{"compound": "rhombohedral AlFeRuMn", "space_group": "R3m, no. 160", "method": "HSE", "DOS near E_F (about ±0.4 eV) [states/eV per atom]": 0.412, "spin polarization near the Fermi level [%]": -19.71, "largest atomic spin magnetic moment [μ_B]": 3.881}
{"compound": "Ba3ZrTi2O9", "space_group": "Amm2", "system": "F substituting for O (next to 1 Ti), 1 in 18", "method": "SevenNet-l3i5 (machine-learned potential)", "energy of substitution [eV]": -0.7}
{"compound": "hexagonal Al3Pd2IrY3", "space_group": "P-62m, no. 189", "method": "PET-OMAD-S (machine-learned potential)", "G_H [GPa]": 28.13, "E_VRH [GPa]": 77.21, "C11 [GPa]": 131.3, "C12 [GPa]": 73.45, "C13 [GPa]": 94.50, "C33 [GPa]": 122.9}
{"compound": "monoclinic AgPt2", "space_group": "P21/m, no. 11", "method": "r²SCAN", "a-axis length [Å]": 8.123, "b-axis length [Å]": 2.782, "lattice parameter c [Å]": 8.389, "theoretical density [g cm⁻³]": 17.45, "mean nearest-neighbour (NN) spacing [Å]": 2.758, "conventional unit cell angle β [deg]": 90.61}
{"compound": "TiMoAl2", "space_group": "Imm2", "system": "(010) surface, 8.4 Å film", "method": "mBEEF", "work function Φ [eV]": 4.4}
{"compound": "SnWMoS6", "space_group": "Cm", "system": "sheet, 2 layers", "method": "HSE06+D3", "valence band maximum below the vacuum level [eV]": 5.9}
{"compound": "monoclinic Ga2In4SbP5", "space_group": "C2/m, no. 12", "method": "r²SCAN", "theoretical density [g cm⁻³]": 5.876, "mean nearest-neighbour (NN) spacing [Å]": 2.632, "a-axis length [Å]": 6.684, "b-axis length [Å]": 11.84, "lattice parameter c [Å]": 6.664, "conventional unit cell angle β [deg]": 110.3}
{"compound": "cubic SnCuRhMg(110)", "space_group": "F-43m, no. 216", "system": "4.4 Å film", "method": "r²SCAN", "mean nearest-neighbour (NN) spacing [Å]": 2.617, "geometric slab thickness excluding atomic radii [Å]": 2.783, "shortest interatomic distance [Å]": 2.598}
{"compound": "cubic RuBa2LiO6", "space_group": "Fm-3m, no. 225", "method": "r2SCAN+D3(BJ)-ATM", "remark": "doubtful: it includes the strain energy of another functional's geometry", "enthalpy of formation [eV atom⁻¹]": -2.1}
{"compound": "HfWSi", "space_group": "Pnma", "method": "r²SCAN", "a-axis length [Å]": 6.912, "b-axis length [Å]": 3.498, "lattice parameter c [Å]": 8.158}
{"compound": "FeSi-type TcSi", "system": "neutral Tc vacancy (V_Tc), 32-atom cell", "method": "OFR2", "DOS near E_F (about ±0.4 eV) [states/eV per atom]": 0.692}
{"compound": "9R-RuBaO3", "system": "Na substitutional on Ba (Na_Ba) (site 2 of 2), 1 in 6", "method": "r²SCAN", "a-axis length [Å]": 5.732, "lattice parameter c [Å]": 21.50, "⟨d_NN⟩ (dopant site, 12-fold coordination) [Å]": 2.927, "change in average atomic volume [%]": -0.954}
{"compound": "tetragonal ordered CuGa0.5Al1.5", "space_group": "P-4m2, no. 115", "system": "Co substitutional on Cu (Co_Cu), 1 in 8", "method": "r²SCAN", "DOS near E_F (about ±0.4 eV) [states/eV per atom]": 0.327}
{"compound": "monoclinic Sn2CdPb2S5", "space_group": "C2/m, no. 12", "system": "neutral Sn-on-Pb antisite defect (Sn_Pb), 30-atom cell", "method": "HSE", "remark": "doubtful: the cells may differ in a second way, such as a distortion that only some of them made, so their differences needn't come from the stated change", "largest host-atom relaxation distance [Å]": 0.378}
{"compound": "orthorhombic RuTiGe", "space_group": "Pnma, no. 62", "system": "neutral Ru vacancy (V_Ru), 24-atom cell", "method": "GGA-PBEsol", "DOS near E_F (about ±0.4 eV) [states/eV per atom]": 0.675}
{"compound": "Sr3Au2Ga4", "space_group": "C2/m", "method": "r2SCAN+SOC", "DOS near E_F (about ±0.2 eV) [states/eV per atom]": 0.471}
{"compound": "tetragonal Sc5GeTe4(110)", "space_group": "I4/m, no. 87", "system": "12.9 Å film", "method": "r2SCAN+SOC", "work function Φ [eV]": 3.3}
{"compound": "GaS", "space_group": "Cm", "method": "r2SCAN+D3(BJ)", "average volume per atom [A^3/atom]": 22, "expt.": "GaS (P63/mmc): volume 21.57 Å³/atom (diffraction)"}
{"compound": "TlCdCrCl6", "space_group": "P312", "system": "(11-20) surface, 9.7 Å film", "method": "r2SCAN+rVV10", "magnetic moment [μ_B/atom]": 0.3}
{"compound": "AuCaAs", "system": "(11-20)-oriented film, about 11 Å thick (on the ordered crystal's own axes), with P for the outermost As", "method": "rev-vdW-DF2", "DOS near E_F (about ±0.2 eV) [states/eV per atom]": 0.248}
{"compound": "triclinic VZnSc2O6", "space_group": "P1, no. 1", "system": "N substitutional on O (N_O) (site 3 of 6), 1 in 18", "method": "r²SCAN", "energy of substitution [eV]": 3.6}
{"compound": "Cr6AlP", "space_group": "Pm-3", "system": "neutral Al vacancy, 32-atom cell, from the pure elements", "method": "BEEF-vdW", "E_f [eV]": 2.8}
{"compound": "monoclinic Hg8S6TeSe", "space_group": "Cm, no. 8", "method": "r²SCAN", "enthalpy of mixing ΔH_mix from the Pm end members Hg4S3Te and Hg4S3Se [meV/atom]": 0.463}
{"compound": "Co2Fe2Ge", "system": "(0001)-oriented film, about 12 Å thick (on the ordered crystal's own axes)", "method": "LDA", "work function Φ [eV]": 4.5}
{"compound": "rhombohedral V2Ni2SrO8", "space_group": "R-3, no. 148", "system": "neutral vanadium vacancy (Vac_V), 52-atom cell, from the pure elements", "method": "r²SCAN", "E_f [eV]": 11.9}
{"compound": "monoclinic AlGa5As5Sb", "space_group": "Pm, no. 6", "system": "neutral interstitial O (O_i), 24-atom cell", "method": "DSH", "theoretical largest E_g near the Fermi energy [eV]": 1.194, "theoretical highest occupied to lowest unoccupied eigenvalue gap [eV]": 1.194}
{"compound": "orthorhombic GaIn6PAs6", "space_group": "Imm2, no. 44", "system": "neutral As vacancy (V_As) (site 1 of 6), 28-atom cell, from the pure elements", "method": "TM", "remark": "doubtful: it includes the strain energy of another functional's geometry", "E_f [eV]": 2.3}
{"compound": "rhombohedral Ag2Ba3", "space_group": "R-3, no. 148", "system": "Cs substitutional on Ba (Cs_Ba) (14-fold site), 1 in 18", "method": "HSE", "energy of substitution [eV]": 0.8}
{"compound": "tetragonal Pd9WLi2", "space_group": "P4/mmm, no. 123", "method": "r2SCAN+SOC", "DOS near E_F (about ±0.4 eV) [states/eV per atom]": 0.758}
{"compound": "tetragonal Nb2HfCN2", "space_group": "I4mm, no. 107", "system": "P substitutional on C (P_C), 1 in 5", "method": "HISS", "DOS near E_F (about ±0.4 eV) [states/eV per atom]": 0.176}
{"compound": "Cs3H2F", "space_group": "I4/mmm", "system": "(100) surface, 10.8 Å film", "method": "GGA-PBEsol", "CBM depth below vacuum [eV]": 1.0}
{"compound": "tetragonal Al2ZnCu4Mn", "space_group": "P4/mmm, no. 123", "method": "EV93", "DOS near E_F (about ±0.4 eV) [states/eV per atom]": 0.364, "spin polarization near the Fermi level [%]": -18.24, "largest atomic spin magnetic moment [μ_B]": 3.281}